Calculated properties

AlBNAs (11-20) in No. 160, slab thickness = 6.5 Å by LDA (remark: doubtful: it includes the strain energy of another functional's geometry) → surface energy 1.46 J/m²
PtPdAuIn in No. 25 by PBE → bulk modulus 151 GPa
HfZr3O8 in P1 by PBEsol → mean electron effective mass 2.40 electron masses
hexagonal potassium antimonide by MS2 → formation energy -0.41 eV per atom [experiment: formation enthalpy = -188 kJ/mol, or -0.487 eV/atom (hexagonal DO18, 298 K)]
Ga2Se2S in No. 1 by r²SCAN0 → calculated widest gap near the Fermi level 2.939 eV, calculated gap between filled and empty levels 2.939 eV
Sc2InN3 (10-10) in No. 164, slab thickness = 5.6 Å by PBE → work function 2.87 eV
InGaAlP3 (11-20) in No. 156, slab thickness = 5.9 Å by HSE06@PBE → calculated band gap 1.20 eV
sphalerite zinc telluride by r2SCAN → calculated widest gap near the Fermi level 1.632 eV, calculated gap between filled and empty levels 1.632 eV [experiment: band gap = 2.28 eV (cubic, 300 K, direct)]
In3GaP4 in No. 38 by PBEsol → bulk modulus 70 GPa
Si7Ge in No. 8, Ga at the Ge position, 1 in every 4 substituted by r2SCAN (remark: doubtful: it includes the strain energy of another functional's geometry) → substitution energy 0.49 eV
AlGa5P3As3 in No. 8 by PBEsol (remark: doubtful) → mean electronic relative permittivity 11.39, long-wavelength refractive index (mean over directions) 3.375
CsCl-type ScRu by PBE → density of states within about 0.4 eV of the Fermi level 0.887 states/eV per atom, shear modulus (Hill average) 55.37 GPa, Young's modulus (Hill average) 147.3 GPa, elastic constant C11 245.5 GPa, elastic constant C12 93.57 GPa, elastic constant C44 44.73 GPa [experiment: Young's modulus = 155 GPa (B2)]
SiO2 (silica), thin film exposing the (10-10) face, thickness t ≈ 7 Å by PBEsol → lattice constant a 4.950 Å, lattice constant b 5.442 Å, mean distance to the nearest neighbour 1.565 Å, height between the outermost atoms 6.189 Å
Bi4InGaSb2Te12 in No. 6 by LDA → volume 31.6 Å³ per atom
1T-PtSe2 in P-3m1, P substituting for Se, 8.33% P by r²SCAN+D3(BJ) (remark: doubtful: the average over energy may be far from the value at the Fermi level itself, and can even change the other way) → density of states within about 0.4 eV of the Fermi level 0.184 states/eV per atom
NaLi7O4 in No. 215 by LDA → formation energy -1.96 eV per atom
GeGaSbTe4 in No. 160, 2D form, 1-layer-thick film by optB88-vdW (remark: doubtful) → ionization potential 5.17 eV
hcp magnesium in No. 194 by PBEsol → volume 22.4 Å³ per atom [experiment: volume = 23.79 Å³/atom (diffraction)]
TiIn (11-20) in No. 187, slab thickness = 7.7 Å by PBEsol (remark: doubtful: it includes the strain energy of another functional's geometry) → surface energy 1.15 J/m²
MgCd2ZnO4 in No. 6 by HSE06@PBE → calculated widest gap near the Fermi level 1.991 eV, calculated gap between filled and empty levels 1.991 eV
Mg2SnPCl3 in No. 123, Al at the Sn position, 1 in every 4 substituted by PBE → density of states within about 0.4 eV of the Fermi level 0.145 states/eV per atom
TaMoS2Se2 in No. 160, Cl at the Se position (next to 3 Mo), 1 in every 8 substituted by MACE-MPA-0 (machine-learned potential) (remark: doubtful: it includes the strain energy of another functional's geometry) → substitution energy 0.57 eV
ZrSiO4 (zirconium silicate) in No. 119, (100) face, slab thickness = 5.6 Å by PBE → mean distance to the nearest neighbour 1.777 Å, distance between the film's outermost nuclei 4.732 Å, shortest distance between two atoms 1.633 Å
ScBi3O4Se2 in No. 38 by PBEsol → mean electron effective mass 0.55 electron masses
InGa7N8 in No. 156, neutral N vacancy (site 3 of 8), pure-element reservoirs, 48-atom supercell by MACE-MPA-0 (machine-learned potential) → formation energy 3.38 eV
Hf3SeS5, 2D form by PBEsol → mean distance to the nearest neighbour 2.562 Å, height between the outermost atoms 3.304 Å, lattice constant a 6.080 Å, mean distance from S to its 3 nearest neighbours 2.550 Å, mean distance from Se to its 3 nearest neighbours 2.685 Å
In2GaAlO6 in No. 148 by HSE06@PBE → calculated band gap 3.56 eV
3R-niobium disulfide, 2D form, N = 3 layers by r²SCAN+D3(BJ) → cleavage energy 0.47 J/m²
CuPt-ordered In2AsSb in No. 160 by PBEsol → density of states within about 0.4 eV of the Fermi level 0.066 states/eV per atom
osbornite (titanium nitride), (001) face, slab thickness = 10.6 Å by rev-vdW-DF2 → work function 3.23 eV [experiment: TiN (Fm-3m): work function = 4.5 eV]
In3PAs2 in No. 44 by PBEsol → lowest optical phonon at the zone centre (negative if imaginary) 50.04 cm⁻¹
β-silicon nitride (0001), slab thickness = 7.3 Å by optB88-vdW → calculated smallest direct gap 1.870 eV [experiment: bulk Si3N4 (c (cubic), Fd-3m): band gap = 4.8 eV]